First-principles data

With DFT (r2SCAN), we obtain for Ag₂BaCl₈ in I422, tetragonal (remark: doubtful) a mean high-frequency relative permittivity of 4.228 and an orientationally averaged refractive index in the long-wavelength limit of 2.056. With r²SCAN+rVV10+SOC, we obtain for pyrochlore Ti₂Lu₂O₇ in Fd-3m, cubic (+1% [001] uniaxial strain) a theoretical energy band gap of 3.02 eV. With rVV10, we obtain for SnB₂O₃Br₂ in P31m, trigonal a B_0 of 48 GPa. With DFT (PBEsol), we obtain for PdPtNi₂V₂ in Pmm2, orthorhombic (ε_biax = -1.5% in the (100) plane) a N(E) within ~0.2 eV of E_F of 0.839 states/eV per atom, an E_strain of 7.635 meV per atom and a half-trace of the in-plane stress tensor (compression negative) of -6.467 GPa. Calculations on NiCdC₂O₆ in R-3, rhombohedral (ε_biax = -2% in the (0001) plane) with hybrid DFT (HSE06) yield a strain component in the direction normal to (0001) of 2.474 %. In the lab, TaScBa2O6 (Fm-3m) shows a band gap of 4.66 eV (powder, diffuse reflectance). With HSEsol, we obtain for TaScBa₂O₆ in P4/mmm, tetragonal a theoretical energy band gap of 4.38 eV. Calculations on Al₂CuAgO₄ in P-6m2, hexagonal with LDA (VWN) yield an electron effective mass of 0.74 m₀. With DFT (PBEsol), we obtain for KHSe in R3m, rhombohedral a static dielectric constant ε_0 of 6.2. With r²SCAN+rVV10, we obtain for GeAs₂S₂Te₂ in R3m, rhombohedral a mass per unit volume of 5.325 g/cm3, a ⟨d_NN⟩ of 2.677 angstrom, a lattice parameter a of 3.861 angstrom, a length of lattice vector c of 39.27 angstrom and an avg. NN distance at the As site (6 neighbors) of 2.695 angstrom. With GLLB-SC, we obtain for Ag₃As₁₁ in Cm, monoclinic (ε_biax = -2% in the (001) plane) a theoretical E_g^dir of 0.950 eV. Calculations on MgZn2In2O6 in R3m with DFT (r2SCAN) yield an electron effective mass of 0.25 m₀. Calculations on Al₄YZn in Immm, orthorhombic with SevenNet-l3i5 (machine-learned potential) yield an atomic volume of 19.1 A^3/atom. Calculations on ordered Ti₀.₅Zr₀.₅Si in C2/m, monoclinic with hybrid DFT (HSE06) yield a theoretical energy band gap of 0.00 eV. With PET-OMAD-S (machine-learned potential), we obtain for In₄NP₃ in R3m, rhombohedral (+3% biaxial (0001) strain at constant perpendicular cell length) an E_strain of 20.11 meV per atom and a half-trace of the in-plane stress tensor (compression negative) of 4.394 GPa. With DFT (r2SCAN), we obtain for K2TiRuO6 in Fm-3m an atomic volume of 11.7 A^3/atom. Calculations on Mn₂Mg₂SeTe₃ in P-4m2, tetragonal with DFT (r2SCAN) (remark: not the ground state) yield an electron effective mass of 1.81 m₀. Calculations on MnPb₂O₂Cl₂ in I4/mmm, tetragonal with r²SCAN+rVV10 yield a lowest ω_opt(Γ) (< 0 if imaginary) of 40.98 cm^-1. Calculations on SnHfPb₂O₆ in Imm2, orthorhombic (in the unit cell of Pb₂HfTiO₆) with DFT (PBEsol) yield a lowest ω_opt(Γ) (< 0 if imaginary) of -68.59 cm^-1, a mean high-frequency relative permittivity of 5.958 and an orientationally averaged refractive index in the long-wavelength limit of 2.441. With PET-OMat-S (machine-learned potential), we obtain for Sr₂LiNS in P4/mmm, tetragonal a G_VRH of 38.05 GPa, a polycrystalline Young's modulus (Hill) of 92.39 GPa, a C11 of 132.6 GPa, a C12 of 32.81 GPa, a C13 of 15.57 GPa and a C33 of 99.96 GPa. With SevenNet-l3i5 (machine-learned potential), we obtain for ordered Si₀.₃₇₅Ge₀.₆₂₅ in Pmm2, orthorhombic (remark: without LO-TO splitting) a maximum zone-center phonon frequency (no LO-TO splitting) of 454 cm^-1. In experiments on CrCaO4 (I41/amd), the volume is 13.89 Å³/atom (diffraction). Calculations on zircon-type CrCaO₄ with DFT (r2SCAN) yield an atomic volume of 13.8 A^3/atom. With DFT (r2SCAN), we obtain for Al₃Ga₂P₄As in Imm2, orthorhombic a lattice parameter a of 3.896 angstrom, a b of 3.896 angstrom, a length of lattice vector c of 27.52 angstrom, a mass per unit volume of 3.333 g/cm3, a ⟨d_NN⟩ of 2.379 angstrom and a min. As–1NN distance of 2.431 angstrom. Calculations on CaNa₂GeCl₆ in R3, rhombohedral (ε_biax = -0.75% in the (0001) plane) with hybrid DFT (HSE06) yield a theoretical E_g^dir of 5.118 eV. Calculations on ReB2-type RuB₂ with hybrid DFT (HSE06) (remark: without LO-TO splitting) yield a maximum zone-center phonon frequency (no LO-TO splitting) of 741 cm^-1. Calculations on PtSrSb₂ in Cmmm, orthorhombic with PET-OMAD-S (machine-learned potential) yield an atomic volume of 26.8 A^3/atom. Calculations on CdMgSTe in Pmm2 (-2.25% biaxial strain in the (100) plane, other dimensions held) with DFT (PBEsol) (remark: doubtful) yield a static dielectric constant ε_0 of 8.9. Calculations on Pt₃IrMo₄ in Amm2, orthorhombic with PET-OMat-S (machine-learned potential) yield a G_VRH of 142.1 GPa, a polycrystalline Young's modulus (Hill) of 362.4 GPa, a Poisson's ratio (Voigt–Reuss–Hill average) of 0.276, a polycrystalline longitudinal sound velocity of 5.385 km/s, a polycrystalline shear wave velocity of 2.997 km/s and a Debye temperature from elastic constants of 400.8 K. Calculations on GeMoTe₃ in R-3, rhombohedral with rVV10 yield a N(E) within ~0.2 eV of E_F of 0.376 states/eV per atom, a spin polarisation in the vicinity of the Fermi level of 33.88 % and a largest local spin magnetic moment μ_spin of 2.189 μB. Calculations on TlMgF₃ fluoroperovskite (at a pressure of 2 GPa) with hybrid DFT (HSE06) yield a theoretical E_g^dir of 5.356 eV. With SOGGA, we obtain for CaZrIr2 in P4/mmm a lowest ω_opt(Γ) (< 0 if imaginary) of 91.42 cm^-1. Calculations on CsCu4P3 in R-3m with MACE-MPA-0 (machine-learned potential) yield a lowest ω_opt(Γ) (< 0 if imaginary) of 44.98 cm^-1. With DFT (PBEsol), we obtain for CsH₂P in Amm2, orthorhombic a theoretical energy band gap of 1.47 eV.